BaSO4 [I41/amd]
functional: PET-OMat-S (machine-learned potential)
atomic volume: 17 Å3/atom
observed: BaSO4 (Pnma): volume 14.45 Å³/atom (diffraction)

wurtzite GeC [P63mc]
functional: GFN1-xTB (tight binding)
calculated electronic band gap: 3.0 eV

In5AgSe8 [P-42m, No. 111]
functional: r2SCAN meta-GGA
atomic volume: 29 Å3/atom
observed: volume 27.86 Å³/atom (diffraction)

cadmium diarsenide [I4122, No. 98], -1.6% uniaxial strain along [110]
functional: HSE06 hybrid DFT
calculated smallest direct gap: 1.460 eV